First-principles data

compound & space group & system & functional & remark & result & observed \\
\hline
Rh3PbBiS2 & R-3m & - & PBEsol & - & enthalpy of formation -0.39 eV per atom & - \\
hexagonal AgNbS$_2$ & P6$_3$/mmc & - & HSE06 & - & computed direct band gap 1.02 eV & - \\
RuOsO2Br4 & C2/m & - & optB86b-vdW & - & enthalpy of formation -0.58 eV per atom & - \\
cubic K$_3$TaSe$_4$ & I-43m & - & r2SCAN with independent particles and HSE06's gap, where absorption reaches 1 per μm & - & optical absorption edge taken at α = 1 μm⁻¹ 2.84 eV & - \\
tetragonal PaNSe & P4/nmm & temperature: 300 & Boltzmann equation in PET-MAD, on a structure that the potential relaxed and DFT didn't & - & MLIP-BTE ⟨κ$_{lat}$⟩ at 300 K 9.86 W m-1 K-1; MLIP-BTE lattice thermal conductivity κ$_L$ in the best-conducting direction at 300 K 13.96 W m-1 K-1; smallest eigenvalue of κ$_{lat}$ (ML potential, phonon BTE, T = 300 K) 1.65 W m-1 K-1; κ$_L$,max/κ$_L$,min at 300 K (MLIP, BTE) 8.46; mean phonon thermal conductivity κ$_{ph}$ at 300 K for isotopically pure material (Boltzmann transport, machine-learned force field) 10.05 W m-1 K-1; mean ratio of phonon linewidth to phonon frequency at 300 K from the Boltzmann equation with MLIP force constants 1.0 % & - \\
rhombohedral Cs$_3$(PF$_6$)$_2$I & R-3c & - & r2SCAN & - & enthalpy of formation -2.90 eV per atom & - \\
orthorhombic MoCrB & Fmmm & - & PBEsol & - & magnetic moment 0.00 μB/atom & - \\
α-silicon nitride & - & - & HSE06 & - & volume 10.4 Å^3/atom & volume = 10.49 Å³/atom (diffraction) \\
B8 barium oxide & - & gap: G0W0 & the Bethe-Salpeter equation (on r2SCAN's bands, from G0W0's gap) & - & computed E$_{opt}$ (lowest bright exciton, QP gap from G0W0) 3.87 eV & - \\
orthorhombic SrMgAl$_2$ & Cmcm & - & r2SCAN & - & enthalpy of formation -0.20 eV per atom & - \\
cubic Rb$_2$SiH$_6$ & Fm-3m & - & G0W0 from r2SCAN (with r2SCAN's spin-orbit coupling added) & - & computed minimum direct band gap (G0W0+SOC) 5.27 eV; computed minimum direct gap minus fundamental gap from G0W0 with spin-orbit coupling 0.42 eV & - \\
tetragonal BaPt$_2$P$_2$ & I4/mmm & - & PBEsol & - & calculated density 9.57 g/cm^3; N(E$_F$) 0.69 per eV per atom & - \\
Li2CuAl & F-43m & - & r2SCAN & - & volume 13.6 Å^3/atom & - \\
cubic YAu$_2$Zn & Fm-3m & - & r2SCAN & - & computed electronic band gap 0.00 eV & - \\
cubic Ra$_2$BeCl$_6$ & Fm-3m & - & time-dependent LDA & - & TDDFT principal electron energy-loss peak position 23.8 eV & - \\
cubic Cs$_3$TaTe$_4$ & I-43m & - & HSE06 with spin-orbit coupling & - & computed electronic band gap 2.05 eV & - \\
hexagonal Ta$_2$NbN$_3$ & P-62m & - & r2SCAN & - & enthalpy of formation -1.36 eV per atom & - \\
orthorhombic Ba$_2$BiBrCl$_6$ & Immm & - & r2SCAN+rVV10 & - & volume 28.1 Å^3/atom & - \\
Ag2 As1 Se4 Tm1 & P2 & - & r2SCAN & - & calculated density 6.73 g/cm^3; energy relative to the most stable decomposition products 52 meV per atom & - \\
dolomite-type BaTi(BO3)2 & R-3 & - & r2SCAN+rVV10 & - & computed electronic band gap 2.92 eV & - \\
trigonal La$_3$MgGa$_3$Si$_2$O$_{14}$ & P321 & - & PBEsol & - & largest e$_{33}$ over all crystal orientations 0.02 C/m²; largest d$_{33}$ over all crystal orientations 0.2 pC/N; maximum piezoelectric voltage constant g$_{33}$ 0.9 mV m/N; maximum shear piezoelectric coefficient 4.4 pC/N; hydrostatic piezoelectric charge coefficient 0.0 pC/N; maximum electromechanical coupling coefficient k_t² 0.0 % & - \\
tetragonal Lu$_4$ReTe$_2$ & I4/mcm & wavelength: 633, thickness: 10 & r2SCAN+rVV10, for the best-conducting or the mean polarisation & above a zero of ε1 at 1.01 eV that is too damped to count & energy of the first plasmon for the polarisation of highest conductivity or averaged over polarisations 15.12 eV & - \\
rhombohedral LiAgGe$_2$Te$_3$ & R3m & gap: HSE06, wavelength: 589, thickness: 500 & r2SCAN+rVV10 with independent particles and HSE06's gap & - & high-frequency dielectric constant ε$_∞$ in the independent-particle approximation 24.12 & - \\
orthorhombic aluminum oxychloride (AlOCl) & Pca2$_1$ & - & an independent-particle absorption spectrum (r2SCAN+rVV10, shifted to G0W0's gap) & - & computed offset of the absorption edge above E$_g$ 0.14 eV & - \\